Computed values

cotunnite HfO2 in Pnma, no. 62 by HSE06 => calculated band gap 5.0 eV [measured: HfO2 (phase not stated): band gap 5.9 eV]
SmAgIn2 in I4/mmm by r2SCAN (remark: 4f levels left out) => calculated band gap 0.0 eV
HgIn6Te4 in P-1 by r2SCAN+rVV10 => calculated band gap 0.0 eV
chalcopyrite GaLiTe2 by evGW0 => calculated band gap 3.1 eV [measured: band gap 2.31 eV (chalcopyrite)]
HgCuTeI in Pna21, no. 33 by an optimally tuned hybrid with spin-orbit coupling => calculated band gap 1.6 eV
Ga2Si2O7 in C2/c, no. 15 by HSE06 => calculated band gap 6.1 eV
ScGeSe3 in Cmc21, no. 36 by HSE06+D3 => calculated band gap 0.0 eV
ScSbTe in Pnma, no. 62, start: HSE06 by GW (G₀W₀@HSE06) => calculated band gap 0.3 eV
Hg2GeSe4 in I-42m, no. 121 by HSE06 => calculated band gap 1.4 eV [measured: Hg2GeSe4 (I-4): band gap 1.17 eV (powder, UV-vis diffuse reflectance)]
Mo2TaO6 in P42/mnm, no. 136 by HSE06 => calculated band gap 0.9 eV
ilmenite NbNaO3 by DD-r2SCANH with spin-orbit coupling => calculated band gap 6.9 eV [measured: NbNaO3 (Pbcm): band gap 3.4 eV (photoconductivity)]
scheelite-type YAsO4 in I41/a by DD-RSH-CAM with spin-orbit coupling => calculated band gap 7.8 eV
ScAgBa2O4 in P4/mmm, no. 123 by HSE06 => calculated band gap 3.2 eV
D022 VNi3 in I4/mmm by r2SCAN => calculated band gap 0.0 eV
MgCa2Li4Si2N6 in C2/m, no. 12 by r2SCAN => calculated band gap 3.8 eV
Ga2SiSe in I-42d by HSE06 => calculated band gap 1.7 eV
NbO5As in P4/n, no. 85 by HSE06 => calculated band gap 4.8 eV
wurtz-stannite CdAg2SiS4 by DD-r2SCANH with spin-orbit coupling => calculated band gap 2.6 eV [measured: band gap 2.56 eV (powder, diffuse reflectance)]
CuMgInTe3 in Cm by HSE06 => calculated band gap 1.4 eV
K2NaAlAs2 in Ibam by an optimally tuned hybrid with spin-orbit coupling => calculated band gap 2.4 eV
Cu2CdSn3S8 in R-3m by HSE06 => calculated band gap 1.5 eV
SnS2 in P21/c, no. 14 by HSE06+D3 => calculated band gap 2.9 eV [measured: SnS2 (P-3m1): band gap 2.28 eV (single crystal, 300 K, indirect, XPS and IPES)]
CoZrGe2 in Cmcm, no. 63 by r2SCAN+rVV10 => calculated band gap 0.0 eV
MgGa2SnN4 in Pmn21 by evGW0 => calculated band gap 3.0 eV